First-principles data

1. NbRh6V [P-6m2]: DFT-LDA (remark: doubtful: it includes the strain energy of another functional's geometry) E_f -0.46 eV per atom
2. RbPrSe2 [R-3m], at 1.5 GPa: DFT (PBEsol) unit-cell edge length a 4.251 Å, unit-cell parameter c 23.29 Å, theoretical density 5.254 g/cc, mean nearest-neighbour (NN) spacing 3.030 Å, minimum distance from Se to its nearest neighbors 2.918 Å, maximum first-shell bond length around selenium 2.918 Å [experiment: RbPrSe2 (R-3m) at ambient pressure: a = 4.352, c = 23.655 Å (153 K, X-ray diffraction)]
3. Rh8V [I4/mmm], at 3 GPa: DFT (PBEsol) density of states within about 0.2 eV of the Fermi energy 1.068 states/eV per atom
4. Zn2GePbAs4 [I-42m]: r2SCAN meta-GGA theoretical density 6.020 g/cc, mean nearest-neighbour (NN) spacing 2.486 Å, unit-cell edge length a 5.843 Å, unit-cell parameter c 11.48 Å, average Pb-site bond length (4 nearest neighbors) 2.728 Å
5. La2Ir4GeSi3 [P-4m2], -3.6% biaxial strain in the (001) plane: PET-OMat-S (machine-learned potential) E(ε) − E(0) 35.83 meV/atom, mean in-plane stress σ∥ (positive = tensile) -9.060 GPa
6. CuTiNS [R-3m]: DFT-LDA density of states within about 0.2 eV of the Fermi energy 0.168 states/eV per atom
7. BrPdS [C2/m]: MS2 (remark: doubtful: it includes the strain energy of another functional's geometry) E_f -0.35 eV per atom
8. BaO6RhS [P312], +2.25% shear strain between [0001] and [11-20]: AM05 density of states within about 0.2 eV of the Fermi energy 0.662 states/eV per atom, DOS spin polarization near EF -5.09 %, largest atomic spin magnetic moment 0.078 μ_B
9. Ga6Mn5 [Immm]: r2SCAN meta-GGA (remark: doubtful) volume 14.6 Å^3/atom
10. Ag2BiNi6SbSn4 [P1]: PBEsol+DMFT theoretical band gap 0.00 eV
11. ordered Cs0.5Rb0.5CuF3 [I422]: DFT (PBEsol) theoretical band gap 0.00 eV
12. CoNiSn [F-43m]: DFT (PBEsol) (remark: not the ground state) E_f 0.13 eV per atom
13. Lu5Se4S [I4/mmm], -1% biaxial strain in the (001) plane: DFT (PBEsol) volume 20.7 Å^3/atom
14. Mg2OSc6 [Fm-3m], at 6 GPa: HSE06 hybrid DFT theoretical band gap 0.00 eV
15. Fe2ZnGa [I4/mmm]: HSE06 hybrid DFT theoretical band gap 0.00 eV
16. C5HfTa2TiV [Pm], +2.4% biaxial strain in the (001) plane: TM density of states within about 0.4 eV of the Fermi energy 0.331 states/eV per atom
17. Cd3BeS2Te2 [Pm], +1.5% biaxial strain in the (001) plane, other dimensions held: LC-ωPBE theoretical smallest direct gap 6.055 eV
18. Fe3InPt4 [Pmmm]: DFT-LDA (remark: without LO-TO splitting) maximum zone-center phonon frequency (no LO-TO splitting) 237 cm^-1
19. K6ZnCdH10 [I-42m]: r2SCAN meta-GGA conduction-band effective mass 0.61 m_e
20. Co2Cr3Fe2 [Cm]: PET-OMat-S (machine-learned potential) Voigt–Reuss–Hill shear modulus 76.91 GPa, Hill-averaged Young's modulus 200.5 GPa, Voigt-Reuss-Hill Poisson ratio ν_VRH 0.303, vL (polycrystal) 5.801 km/s, transverse acoustic velocity vT in polycrystalline form 3.082 km/s, Debye temperature from elastic constants 457.0 K
21. Al2Li2S6Si [Cc]: DFT (PBEsol) volume 20.1 Å^3/atom
22. ordered Mg0.5Cd0.5CuTe2 [I-4m2]: HSE06 hybrid DFT theoretical band gap 0.00 eV
23. F6MoNb [P4/mmm]: vdW-DF-cx magnetic moment per atom 0.42 μB per atom
24. cubic SrTiO3 [Pm-3m], +1.2% biaxial strain in the (111) plane: DD-r2SCANH theoretical band gap 3.66 eV [experiment: unstrained SrTiO3 (cubic perovskite, Pm-3m): band gap 3.2 eV]
25. Hg3S4Sn [P-43m], +2% biaxial strain in the (001) plane: HSE06 hybrid DFT volume 28.0 Å^3/atom
26. As2CaCePd2 [P-3m1]: r2SCAN meta-GGA E_f -1.20 eV per atom
27. MoS2Te2Ti [P-6m2], on the lattice of ZrMoS2Te2: HSE06 hybrid DFT theoretical band gap 0.00 eV
28. C2H8Cl2N4Te2Zn [P-1]: mBJ (remark: doubtful) conduction-band effective mass 7.94 m_e
29. O5Sc2Se [Aem2]: rVV10 (remark: doubtful) conduction-band effective mass 1.59 m_e
30. Fe4Ni2PdPt [Cmmm]: DFT (PBEsol) density of states within about 0.2 eV of the Fermi energy 0.613 states/eV per atom, DOS spin polarization near EF -46.44 %, largest atomic spin magnetic moment 2.698 μ_B, mL (most magnetic element) 0.051 μ_B, Voigt–Reuss–Hill shear modulus 96.47 GPa, Hill-averaged Young's modulus 251.9 GPa
31. Co5MgSc4 [P4/mmm]: MACE-MPA-0 (machine-learned potential) (remark: without LO-TO splitting) maximum zone-center phonon frequency (no LO-TO splitting) 298 cm^-1
32. CuO7S2 [P-1], at 9 GPa: CHGNet 0.3.0 (machine-learned potential) volume 11.0 Å^3/atom